HSE06 hybrid DFT run on orthorhombic FeS2 finished: calculated smallest direct gap = 2.757 eV
HSE06 hybrid DFT run on ordered Sc0.5Ga0.5N (P3m1, trigonal) finished: calculated smallest direct gap = 3.564 eV
DFT-LDA run on (11-20) PbGeCSi surface (P3m1, trigonal), slab thickness = 3.8 Å finished: calculated smallest direct gap = 0.788 eV
PBEsol+D3(BJ) run on ordered AlSe0.5S0.5 (P3m1, trigonal), isolated sheet, 1 monolayer finished: calculated smallest direct gap = 2.586 eV
HSE06 hybrid DFT run on Sc2AlN3, slab cut parallel to the (10-10) plane, parent-cubic {211} orientation, thickness of about 8 Å, with replacement of the outermost scandium by gallium finished: calculated smallest direct gap = 0.972 eV
HSE06 hybrid DFT run on PbZnTe2 (P63mc, hexagonal), isolated sheet, 3-layer stack finished: calculated smallest direct gap = 1.423 eV
HSEsol run on BAs (P63/mmc), sheet, 2 layers finished: calculated smallest direct gap = 0.652 eV; vs measured: bulk BAs (zinc blende, F-43m): smallest direct gap 4.12 eV (300 K, spectroscopic ellipsometry)
HSE06 hybrid DFT run on (100) MgGeO3 surface (C2/m, monoclinic), slab thickness = 6.2 Å finished: calculated smallest direct gap = 5.429 eV; vs measured: bulk MgGeO3 (Pbca): optical gap 5.68 eV (polycrystal, 295 K, diffuse reflectance)
DFT (PBE) run on (11-20) ordered Si0.5Ge0.5 surface (R-3m, rhombohedral), H-terminated 5.9 Å slab finished: calculated smallest direct gap = 1.434 eV
DFT (PBEsol) run on HfTiO4 (P21), (001) surface, 15.1 Å film finished: calculated smallest direct gap = 2.579 eV
HSE06@PBE run on wurtzite ZnSe (P63mc), (11-20) surface, 8.0 Å film finished: calculated smallest direct gap = 3.188 eV; vs measured: bulk ZnSe (P63mc): band gap 2.87 eV (single crystal, 15 K, optical transmission)
HSE06 hybrid DFT run on CsCd4P3 (R-3m, rhombohedral) finished: calculated smallest direct gap = 0.640 eV